First-principles data

Compound, Space group, Case, Functional, Remark, Result, experiment
SrNi3O6, C2/m, -, r²SCAN+U, -, modulus of rigidity 51 GPa; modulus of elasticity in tension 133 GPa, -
Zn3Ta2O8, C2/c, -, r2SCAN, -, formation energy -2.44 eV atom⁻¹, -
Bi2(SO4)3, C2/c, -, r²SCAN+rVV10, -, bulk modulus 51 GPa, -
ZrTiVMn3, P4mm, -, r2SCAN, -, net spin moment 0.79 μ_B/atom, -
MgMnFe4O8, R3m, -, r²SCAN+U, -, site magnetic moment (max.) 4.04 μB; magnetization 0.00 T; energy of the lowest non-ferromagnetic order relative to the ferromagnetic state -155.1 meV per magnetic atom, -
Li2FeO3, Cmc21, -, r²SCAN+U, -, ρ_calc 3.05 g/cm^3; E_hull (compound itself excluded from the hull) 121 meV/atom, -
InVTe3, P21/m, -, HSE06+D3, -, mean atomic volume 27.8 Å^3/atom, -
Tl2Hg2Te3, R-3m, -, r2SCAN, -, formation energy -0.23 eV atom⁻¹, -
Ca3MoO5, C2/m, -, r2SCAN, -, calculated bandgap 0.72 eV, -
Sc4MoN4, I4/m, -, r2SCAN, -, site magnetic moment (max.) 0.90 μB; magnetization 0.00 T; absolute DOS spin polarization at EF 0.00 %; energy of the lowest non-ferromagnetic order relative to the ferromagnetic state -16 meV per magnetic atom, -
ilmenite-type ZnGeO3, -, -, the RPA on the bulk modulus (on r²SCAN's orbitals), -, random phase approximation (RPA) bulk modulus B 195 GPa, -
Nd2Cu3O6, C2/m, -, r²SCAN+U, -, modulus of rigidity 63 GPa; modulus of elasticity in tension 167 GPa, -
Ag2GeS3, Cmc21, -, G0W0 with the Wannier-Mott model (from r²SCAN), "estimated for the indirect exciton, with the direct one at 1.75 eV, and with the binding by the Wannier-Mott model", calculated optical bandgap at the G0W0/BSE level 1.63 eV, band gap 1.98 eV (optical absorption edge)
Mg4Hf2TaV2N9, C2/m, -, r2SCAN, -, mean atomic volume 10.3 Å^3/atom, -
NdVSbO, P4/nmm, -, r2SCAN, -, mean atomic volume 20.4 Å^3/atom, -
Ca3TiO5, P21/m, -, r2SCAN, -, calculated bandgap 4.07 eV, -
YSiO2N, Pnma, (001) surface, r2SCAN, -, γ_surf 1.27 J m⁻², -
Tm4LuOsTe4, P-1, -, r²SCAN+rVV10, -, formation energy -1.28 eV atom⁻¹, -
Rb2PaNbS6, Fm-3m, -, HSEsol, -, mean atomic volume 25.2 Å^3/atom, -
La2Zn3P4, P63/mmc, -, r²SCAN+rVV10, -, ρ_calc 5.05 g/cm^3; E_hull (compound itself excluded from the hull) 20 meV/atom; cohesive energy 4.05 eV atom⁻¹, -
AcMgAgSb2 (01-12) surface, P3m1, -, r²SCAN+rVV10, -, γ_surf 0.66 J m⁻², -
Ca5P3, Cmcm, (130) surface, r²SCAN+rVV10, -, γ_surf 0.63 J m⁻², -
Mg2Zn2SiN4, P-1, -, r²SCAN+rVV10, -, formation energy -0.83 eV atom⁻¹, -
YRuSn2, Pbam, non-spin-polarized, r2SCAN, -, ρ_calc 8.28 g/cm^3; cohesive energy 4.78 eV atom⁻¹; electronic density of states at the Fermi level N(EF) 0.52 per eV per atom, -